## InGa3Al2P6 (space group Cm)
PET-OMAD-S (machine-learned potential) results
shear modulus (Hill average): 39.91 GPa
Young's modulus (Hill average): 102.1 GPa
Poisson's ratio (Hill average): 0.279
Vickers hardness (empirical estimate): 6.026 GPa
longitudinal speed of sound in a polycrystal: 5.932 km/s
transverse speed of sound in a polycrystal: 3.282 km/s

## TaNO (space group C2/m), +1.5% uniaxial strain parallel to [010]
DFT (PBEsol) results
computed band gap: 2.1 eV
expt.: unstrained TaNO (C2/m): band gap = 2.03 eV (powder, optical)

## fcc elemental silver
rVV10 results
density of states at the Fermi level: 0.282 states/eV per atom
mean Fermi velocity: 13.86 10⁵ m/s
shear modulus (Hill average): 26.51 GPa
Young's modulus (Hill average): 72.63 GPa
elastic constant C11: 111.6 GPa
elastic constant C12: 83.63 GPa
expt.: shear modulus = 27 GPa, Young's modulus = 76 GPa (fcc, annealed), C11 = 124 GPa (A1, single crystal, 298 K, adiabatic), C12 = 92 GPa (cubic, 298 K)

## ordered Hf0.75Ti0.25O2 (space group P-4m2), lattice parameters set to Hf3ZrO8 values
DFT (PBE) results
mean distance to the nearest neighbour: 2.036 Å
mean distance from the Ti site to its 4 nearest neighbours: 2.003 Å

## CoZrH3 (space group Cmcm), spins antiparallel between neighbouring (001) planes
rev-vdW-DF2 results
density: 6.537 g/cm³
mean distance to the nearest neighbour: 1.741 Å
expt.: CoZrH3 (Cmcm): density = 6.5 g/cm³

## CrNiSe2 (space group P-3m1), at 2.5 GPa
DFT (PBE) results
volume: 16 Å³ per atom

## ordered ZnGa0.5Al1.5O4 (space group Cm), (010)-plane biaxial strain: -3%
DFT (LDA) results
computed smallest direct gap: 2.615 eV

## LiV2O4 spinel, -1.5% uniaxial strain parallel to [001]
DFT (PBEsol) results
magnetic moment: 0.4 μB per atom